rhombohedral MgCN2 [No. 166], -1% [0001] uniaxial strain | r²SCAN | hole effective mass (harmonic mean over directions) 1.163 m₀ | E(ε) − E(0) 1.246 meV atom⁻¹ | applied uniaxial stress (σ > 0 for tension) -3.658 GPa
InGaSSe, 2D sheet | GGA-PBEsol | hole effective mass (harmonic mean over directions) 0.699 m₀
orthorhombic hafnium ruthenium palladium phosphide Hf2RuPdP2 [No. 40] | GGA-PBEsol | hole effective mass (harmonic mean over directions) 0.530 m₀ | energy relative to the ordered I-42d structure 5.082 meV atom⁻¹
orthorhombic aluminum sulfide AlS [No. 58] | DFT-LDA | hole effective mass (harmonic mean over directions) 0.805 m₀
3R-MoS2 [R3m], +1.5% shear strain between [1-100] and [0001] | r2SCAN+D3(BJ) | hole effective mass (harmonic mean over directions) 0.707 m₀ | E(ε) − E(0) 0.235 meV atom⁻¹ | tangential stress 0.291 GPa [lab value: unstrained MoS2 (2H, P63/mmc): hole mass = 0.8 m_e (in the basal plane, 20 K, ARPES)]
cubic beryllium telluride BeTe [No. 216], under biaxial strain of +1.6% in the (111) plane, other dimensions fixed | HLE17 | hole effective mass (harmonic mean over directions) 0.366 m₀
InSbSSe2 [P3m1], +1% uniaxial strain along [11-20], other dimensions held | rev-vdW-DF2 | hole effective mass (harmonic mean over directions) 0.469 m₀ | median photon energy of the optical transitions 2.850 eV | E(ε) − E(0) 0.560 meV atom⁻¹ | applied uniaxial stress (σ > 0 for tension) 0.756 GPa
21R-SiC [R3m], +4.5% shear strain between [1-100] and [11-20] | r²SCAN | hole effective mass (harmonic mean over directions) 0.619 m₀ | E(ε) − E(0) 13.53 meV atom⁻¹ | tangential stress 9.326 GPa [lab value: unstrained SiC (α, P63mc): hole mass = 1 m_e (weighted average)]
monoclinic tin telluride Sn2Te5 [No. 12] | LAK | hole effective mass (harmonic mean over directions) 0.118 m₀
triclinic CuAg3Zn2Si2S8 [No. 1], +1% [010] uniaxial strain | r²SCAN | hole effective mass (harmonic mean over directions) 0.925 m₀ | E(ε) − E(0) 0.399 meV atom⁻¹ | applied uniaxial stress (σ > 0 for tension) 0.681 GPa
SnMgSe2 [Pmc21] | r²SCAN (remark: doubtful) | hole effective mass (harmonic mean over directions) 0.856 m₀
triclinic C10H8Cl2CuI2N2 [No. 2], +1.5% uniaxial deformation along [100], cell otherwise fixed | rVV10 | hole effective mass (harmonic mean over directions) 1.936 m₀ | highest spin moment of any atom 0.529 μ_B | E(ε) − E(0) 0.180 meV atom⁻¹ | applied uniaxial stress (σ > 0 for tension) 0.274 GPa